Computed values

Crystal  Symmetry  System  Theory  Remark  Result  observed
Pt3Pd2In  Fddd, No. 70  at p = 10 GPa  GGA-PBEsol  -  density of states within about 0.4 eV of the Fermi level 0.790 states/eV per atom  -
La2NiAlO6  R-3, No. 148  -  GGA-PBEsol  without LO-TO splitting  highest zone-center phonon 711 cm-1  -
GaAlN2  Cm, No. 8  (001)-plane biaxial strain: -1.6%  GGA-PBEsol  -  hole mass (harmonic mean over directions) 0.608 m_e; energy relative to the unstrained cell 6.837 meV/atom; mean in-plane stress, positive in tension -6.265 GPa  -
CS2  Cmce, No. 64  at p = 2 GPa  r2SCAN+D3(BJ)  -  calculated band gap 2.75 eV  -
GdNbO4  C2/c  +2% uniaxial strain along [010], other dimensions held  HSE06 hybrid DFT  -  hole mass (harmonic mean over directions) 1.560 m_e; largest spin moment on one atom 6.941 μB  -
MnFe3Ni12  P4/mmm, No. 123  at the lattice parameters of MnPd3Ni12  HISS  -  magnetic moment 1.46 μB/atom  -
WPd6Au2  C2/m  -  GGA-PBEsol  -  density of states within about 0.2 eV of the Fermi level 0.797 states/eV per atom  -
Ti4MoSi3  Cmmm, No. 65  at p = 4 GPa  GGA-PBEsol  -  calculated band gap 0.00 eV  -
SrRuO3  I4/mcm, No. 140  (100)-plane biaxial strain: -1.2%  r2SCAN meta-GGA  -  magnetic moment 0.40 μB/atom  unstrained SrRuO3 (orthorhombic perovskite, Pnma): saturation moment per atom 0.32 μB (single crystal, magnetization)
Sc5In3  Cmmm  -  r2SCAN meta-GGA  doubtful: it includes the strain energy of another functional's geometry  energy relative to the P4/mmm structure -10.00 meV/atom  -
BaIn2O4  I4/mmm, No. 139  -  PBEsol+D3(BJ)  -  hole mass (harmonic mean over directions) 1.333 m_e; shear modulus (Hill average) 48.01 GPa; Young's modulus (Hill average) 126.9 GPa; elastic constant C11 190.6 GPa; elastic constant C12 52.02 GPa  -
KGeO2H  Cmcm, No. 63  -  vdW-DF-cx  -  formation energy -1.11 eV/atom  -